DFT results

Compound	Symmetry	Case	measured	Theory	Remark	Result
monoclinic SiMnSe₄	C2/m	+0.5% biaxial strain in the (100) plane	-	rVV10	-	net spin moment 0.46 μB/atom
orthorhombic CsO₂Cl	Cmcm	-	-	HSE06	-	lattice parameter along the a axis 6.610 Å; b-axis lattice constant 6.912 Å; lattice parameter c 8.484 Å; crystallographic density Dx 3.433 g/cm³; mean nearest-neighbour (NN) spacing 1.954 Å; distance from cesium to the closest atom in its first coordination shell 3.162 Å
hexagonal SiO₂	P6₃22	-	SiO2 (P42/mnm): optical gap 8.75 eV (single crystal, 290 K, optical absorption threshold)	HSE06	-	theoretical lowest direct bandgap 7.349 eV
tetragonal SnMnSr	P4/nmm	at 0.5 GPa	-	HSE06	-	net spin moment 0.00 μB/atom
tetragonal TiPb₂SiO₆	P4/mmm	-	-	TPSS	-	theoretical lowest direct bandgap 0.986 eV
tetragonal CdLi₂SiTe₄	I-42m	-2.25% uniaxial strain along [001]	-	HSE06	-	theoretical lowest direct bandgap 2.076 eV; energy relative to the unstrained structure 1.156 meV per atom; σ_uniaxial (tensile > 0) -0.511 GPa
trigonal ordered Hg₀.₅Zn₀.₅Se₀.₂₅Te₀.₇₅	P3m1	-	-	r2SCAN	-	crystallographic density Dx 6.765 g/cm³; mean nearest-neighbour (NN) spacing 2.633 Å; lattice parameter along the a axis 4.405 Å; lattice parameter c 14.52 Å; mean distance d_avg of the 3 nearest atoms from the Hg site 2.754 Å
monoclinic AgKO₂	C2/m	-	-	vdW-DF2	doubtful	directional harmonic mean hole mass ⟨1/mh*⟩⁻¹ 2.022 m_e
monoclinic Hf₂VSeS₅	Cm	at 3 GPa	-	rVV10+SOC	-	net spin moment 0.12 μB/atom
hexagonal Al₃Cu₂IrMn₃	P-62m	at 12 GPa	-	PBEsol+SOC	-	DOS within ~0.2 eV of EF 0.499 states/eV per atom; maximum spin magnetic moment on a single atom 3.004 μ_B; largest absolute orbital contribution to an atom's magnetic moment 0.031 μ_B
trigonal FeBaS₂O₈	P-3m1	+0.75% uniaxial strain along [0001]	-	HSE06	-	maximum spin magnetic moment on a single atom 3.650 μ_B; energy relative to the unstrained structure 0.149 meV per atom; σ_uniaxial (tensile > 0) 0.434 GPa
rhombohedral HfSeH₂	R3m	-	-	r2SCAN	-	Voigt–Reuss–Hill shear modulus 75.78 GPa; isotropic Young's modulus in the Voigt–Reuss–Hill (VRH) scheme 186.0 GPa; elastic constant C11 242.9 GPa; elastic constant C12 71.20 GPa; elastic constant C13 39.09 GPa
rhombohedral Al₅In₂P₃As₄	R3m	-	-	PET-OMat-S (machine-learned potential)	-	incompressibility 66 GPa
orthorhombic CrVCaB₆	Imm2	-0.8% biaxial strain in the (001) plane	-	PET-OMAD-S (machine-learned potential)	-	V/N 9.1 Å³ per atom
CaIn2Po4	I422	-	-	PET-MAD-S 1.6 (machine-learned potential)	-	Voigt–Reuss–Hill shear modulus 7.37 GPa; isotropic Young's modulus in the Voigt–Reuss–Hill (VRH) scheme 20.11 GPa; elastic constant C11 26.94 GPa; elastic constant C12 24.47 GPa; elastic constant C13 17.15 GPa; elastic constant C33 56.74 GPa
monoclinic C₄H₂₁NO₆	P2₁/m	at 0.5 GPa	-	rVV10	-	electron effective mass m* 0.87 m_e
orthorhombic NbGeO₄	Cmmm	-	-	r2SCAN	-	DOS within ~0.2 eV of EF 0.236 states/eV per atom
monoclinic ordered Cd₀.₇₅Hg₀.₂₅S₀.₂₅Se₀.₇₅	Pm	-	-	PBEsol	-	V/N 27.5 Å³ per atom
hexagonal ZnCsP	P-6m2	-	-	PBEsol	-	directional harmonic mean hole mass ⟨1/mh*⟩⁻¹ 0.241 m_e; Voigt–Reuss–Hill shear modulus 25.14 GPa; isotropic Young's modulus in the Voigt–Reuss–Hill (VRH) scheme 61.95 GPa; elastic constant C11 99.63 GPa; elastic constant C12 30.38 GPa
tetragonal In₅CuS₄Se₄	P-42m	-	-	PBEsol	-	elastic constant C13 25.75 GPa; elastic constant C33 46.99 GPa; elastic constant C44 23.84 GPa; ν_VRH 0.277; longitudinal wave velocity of the polycrystalline aggregate 3.394 km s⁻¹; vt (polycrystal) 1.884 km s⁻¹
trigonal Cu₄Co₃Hf₃	P3m1	on the lattice of Ti3Co3Cu4	-	r2SCAN	-	DOS within ~0.2 eV of EF 0.546 states/eV per atom; spin polarization near EF -30.59 %; maximum spin magnetic moment on a single atom 1.850 μ_B
cubic PdHf₃	Pm-3n	-	-	HSE06	-	theoretical band-gap energy 0.00 eV
trigonal AlRbSe₂O₈	P-3m1	at 4 GPa	-	B1WC	-	theoretical lowest direct bandgap 4.978 eV
orthorhombic PtTa	Pmma	-	-	HSE06	-	incompressibility 267 GPa
tetragonal Pd₁₂MnHf₃	P4/mmm	+4.5% shear strain between [001] and [110]	-	PBEsol	doubtful: the result may have an error that comes from the set-up or the analysis	maximum spin magnetic moment on a single atom 4.000 μ_B
monoclinic CoSi₂	C2/m	-	CoSi2 (cubic, Fm-3m): density 4.95 g/cm³	PBEsol	-	crystallographic density Dx 5.169 g/cm³; mean nearest-neighbour (NN) spacing 2.283 Å; lattice parameter along the a axis 7.942 Å; b-axis lattice constant 3.257 Å; lattice parameter c 6.616 Å; β (conventional cell) 120.2 degrees
trigonal AlNiTlF₆	P312	+3.6% biaxial strain in the (0001) plane	-	RS-DDH	doubtful: the k-points may have missed a band edge, or a crossing of bands	theoretical band-gap energy 8.02 eV
Nb3Co2PtSi3	P3m1	-	-	SevenNet-l3i5 (machine-learned potential)	-	incompressibility 164 GPa
trigonal ordered TiSnS₂.₅Se₁.₅	P3m1	at 2 GPa	-	HSE12	-	theoretical band-gap energy 0.91 eV
monoclinic PbSrBa₂S₄	P2/m	on the lattice of Ba2SrCaS4	-	HSE06	doubtful	electron effective mass m* 0.46 m_e
RbGdSeS	P2/m	-	-	PBEsol	-	mean distance d_avg of the 6 nearest atoms from the Rb site 3.355 Å
Sr2CoGe6	C2/m	-	-	PBE	-	heat of formation -0.30 eV/atom